Computed values

Task: estimate the HSE06@PBE result for MgCdS2 (P3m1).
Answer: calculated band-gap energy 2.83 eV

Task: estimate the MACE-MPA-0+D3(BJ) (machine-learned potential) result for ZnCSe3 (#167).
Answer: bulk modulus 48 GPa

Measurements on SnPdMgLi (F-43m) find a = 6.42 Å (diffraction).
Task: estimate the PBEsol result for SnPdMgLi (#216).
Answer: D_calc 6.415 g/cc, ⟨dNN⟩ 2.783 Å, lattice parameter a 6.427 Å and avg. NN distance at the Pd site (8 neighbors) 2.783 Å

Task: estimate the PBE result for Li3NaBr4 (#221).
Answer: E_form -1.60 eV/atom